compound & space group & system & lab value & theory & remark & result \\
\hline
cubic pyrochlore Ca$_{2}$Ta$_{2}$O$_{7}$(211) surface & - & - & - & r2SCAN meta-GGA & - & surface energy 1.79 J/m² \\
AgHgBeInTe$_{4}$ & I$\bar{4}$ & - & - & r2SCAN meta-GGA & - & energy of formation -0.32 eV per atom \\
CsLiGa2S2Cl4 & C2/c & - & - & HSE06 hybrid DFT & - & volume 32.3 Å³ per atom \\
ZnIn2S4 & R3m & - & volume = 22.90 Å³/atom (diffraction) & r2SCAN+rVV10 & - & volume 22.7 Å³ per atom \\
pyrite-type CdS$_{2}$ & - & - & - & r2SCAN+rVV10 & - & bulk modulus 71 GPa \\
Sc$_{2}$ReAl(210) surface & Fm$\bar{3}$m & - & - & r2SCAN meta-GGA & - & surface energy 1.77 J/m² \\
Zn$_{3}$BeS$_{4}$ & I$\bar{4}$2m & - & - & r2SCAN meta-GGA & - & bulk modulus 83 GPa \\
Tc$_{4}$C(10$\bar{1}$4) surface & R$\bar{3}$m & - & - & r2SCAN meta-GGA & - & surface energy 2.66 J/m² \\
Ba$_{3}$Pt$_{4}$As$_{4}$ & Immm & - & - & r2SCAN meta-GGA & - & density 9.42 g/cm³; energy above competing phases 55 meV/atom; cohesive energy 4.65 eV/atom; states at Fermi level 0.36 per eV per atom \\
K3Na3MgMn12Ga4As12Te4 & P-3m1 & - & - & r2SCAN meta-GGA & - & energy of formation -0.55 eV per atom \\
TiAuTl & F$\bar{4}$3m & temperature: 600, bands: hse06, carriers: electrons, doping: 19 & - & derived from AMSET without the carriers' screening of phonons (r2SCAN's bands fitted to HSE06's, with spin-orbit coupling), and from the phonons' Boltzmann equation (r2SCAN) & - & peak figure of merit with electrons at 600 K for the lattice scaled from 300 K 0.93 \\
ScTi$_{2}$B$_{2}$N$_{2}$ & P$\bar{6}$m2 & - & - & r2SCAN meta-GGA & the magnetic order is undecided & net moment 0.06 μB per atom \\